DFT results

Hf₂AgNi₃Al₂ (P4̄m2, tetragonal) was studied in r²SCAN-L, where its density of electronic states g(E) within roughly 0.2 eV on either side of the Fermi level equals 0.623 states/eV per atom.
InGa₄AlP₆ (P3m1, trigonal) was studied in PBEsol, where its elastic stiffness c13 equals 37.77 GPa, its elastic stiffness c33 equals 177.8 GPa, its elastic stiffness c44 equals 36.92 GPa, its Poisson's ratio (Hill) equals 0.261, its empirically estimated Vickers hardness equals 6.938 GPa and its isotropic aggregate VP equals 5.965 km/s.
Within r²SCAN, ScAl₄P₃Se₃ (Pmm2, orthorhombic) (remark: doubtful) is found to have a low-frequency dielectric constant of 9.
Within HSE06, CuAu-ordered Ga₀.₅Al₀.₅N (P4̄m2, tetragonal) is found to have a computed energy gap of 4.2 eV.
Within r²SCAN+D3(BJ)-ATM, pyrochlore Sc₂Si₂O₇ is found to have a low-frequency dielectric constant of 22.
LiScSSe (P3m1, trigonal) was studied in LDA (remark: doubtful: it includes the strain energy of another functional's geometry), where its ΔHf equals -1.7 eV atom⁻¹.
Within PET-MAD-S 1.6 (machine-learned potential), Cu₂InBSe₄ (I4̄, tetragonal) is found to have an elastic stiffness c44 of 42.30 GPa, a Poisson's ratio (Hill) of 0.304, an isotropic aggregate VP of 4.424 km/s, a shear sound speed (polycrystalline) of 2.347 km/s and a Debye temperature derived from elastic moduli of 285.0 K.
HfTaInAl (P4mm, tetragonal) was studied in LDA (remark: doubtful), where its average vF equals 4.124 10⁵ m/s.
Pt7Ni (Fm-3m) was studied in EAM (force field), where its isotropic aggregate VP equals 4.312 km/s, its shear sound speed (polycrystalline) equals 1.899 km/s and its Debye temperature derived from elastic moduli equals 261.9 K.
Within rev-vdW-DF2, Mo₂AuC (R3m, rhombohedral) is found to have a ΔHf of 0.0 eV atom⁻¹.
LaAg₃Al₂ (P6/mmm, hexagonal) was studied in PBEsol, where its mean atomic volume equals 20 Å³ per atom. Experimentally, it has a volume of 20.21 Å³/atom (diffraction).
CaZn₄O₅ (I4/mmm, tetragonal) was studied in r²SCAN+D3(BJ), where its mh* (harmonic average over directions) equals 1.056 m₀.
Within rev-vdW-DF2, zinc-blende BeSe (F-43m) is found to have a mean atomic volume of 17 Å³ per atom.
Within PET-MAD-S 1.6 (machine-learned potential), Rb₃ZnF₆ (P1̄, triclinic) (remark: without LO-TO splitting) is found to have a maximum zone-center phonon frequency (no LO-TO splitting) of 474 cm⁻¹.
Au₂ZnGeSe₄ (I4̄2m, tetragonal) was studied in HSE06, where its density of electronic states g(E) within roughly 0.2 eV on either side of the Fermi level equals 0.016 states/eV per atom.
Within HSE06, LuAg₂In (I4/mmm, tetragonal) is found to have a computed energy gap of 0.0 eV.